First-principles data

MgVO3 (#63) by HSE -> magnetization M 0.20 μ_B/atom
Fr2MoCuI6 (#225) by HSE (remark: not the ground state) -> magnetization M 0.30 μ_B/atom
Ca2MnN2 (#12) by AM05 (remark: not the ground state) -> magnetization M 0.20 μ_B/atom
MnZn3Te4 (#111) by vdW-DF2 -> magnetization M 0.00 μ_B/atom
RuNi7 (Fm-3m) by GGA-PBEsol -> magnetization M 0.52 μ_B/atom
cubic SrNiO3 by HSE12s (remark: doubtful) -> magnetization M 0.00 μ_B/atom
CoPdNi2N (P4/mmm) by r²SCAN (remark: not the ground state) -> magnetization M 0.12 μ_B/atom
CaMnSe2O8 (#12) by GGA-PBEsol -> magnetization M 0.42 μ_B/atom
CoPt2Cu3 (#63) by r²SCAN -> magnetization M 0.37 μ_B/atom
Cs2MoF5 (P4/mmm) by vdW-DF2 (remark: not the ground state) -> magnetization M 0.38 μ_B/atom
Heusler Ru2MnGa (Fm-3m) by GGA-PBEsol (remark: not the ground state) -> magnetization M 0.54 μ_B/atom
RbCrS2 (R3m) by PBEsol0 -> magnetization M 0.75 μ_B/atom
cubic LaFeO3 by r2SCAN+rVV10 -> magnetization M 0.81 μ_B/atom [experimental value: LaFeO3 (orthorhombic perovskite, Pnma): saturation moment per atom = 0.0088 μB (single crystal, in a saturating field, weak ferromagnetic moment of canted antiferromagnet)]
paramontroseite VO2 (Pnma), -2.4% biaxial strain in the (010) plane by r2SCAN+rVV10 -> magnetization M 0.33 μ_B/atom
CsCl-type NiMn by r²SCAN -> magnetization M 2.42 μ_B/atom
NaCeSe2 (#166) by MVS -> magnetization M 0.25 μ_B/atom
Ba2CaRuSe6 (#87) by r²SCAN -> magnetization M 0.00 μ_B/atom
CoNi7 (#225) by TM -> magnetization M 0.77 μ_B/atom
SrTiF5 (#15), pressure: 6 GPa by HSE -> magnetization M 0.14 μ_B/atom
Ba2Eu2InGa3Al4 (#107) by LDA+U+SOC -> magnetization M 1.16 μ_B/atom
YFe2GeSi (#107) by LDA -> magnetization M 0.00 μ_B/atom
Co8SiGe (#83) by LDA -> magnetization M 0.87 μ_B/atom
B2 TiCo (Pm-3m), +3% biaxial strain in the (110) plane by r²SCAN -> magnetization M 0.44 μ_B/atom
InCrO2 (#166) by vdW-DF-cx -> magnetization M 0.73 μ_B/atom
V3GaO8 (#8), uniaxially strained by -2.4% along [010] by mBEEF -> magnetization M 0.17 μ_B/atom
VFe3 (#139) by GGA-PBEsol (remark: doubtful) -> magnetization M 1.30 μ_B/atom
CuCl3 (#12), uniaxially strained by -2.4% along [001] by HISS -> magnetization M 0.00 μ_B/atom
Ta2CrMnCo2 (C2/m) by PBEsol+SOC -> magnetization M 0.07 μ_B/atom
Fe2Si (P-3m1), +1.5% shear strain between [0001] and [11-20] by HSE -> magnetization M 1.65 μ_B/atom
M'-type GdTaO4, biaxially strained by +2% in the (001) plane by GGA-PBEsol -> magnetization M 1.17 μ_B/atom [experimental value: unstrained GdTaO4 (C2/c): saturation moment per atom = 1.147 μB (powder, saturating magnetisation at 2 K and 9 T)]
Cu2Br3Cl (#6) by HSE06+D3(BJ) -> magnetization M 0.33 μ_B/atom
Sc3Co2Ga (#123), uniaxially strained by -3.6% along [001] by optB86b-vdW -> magnetization M 0.13 μ_B/atom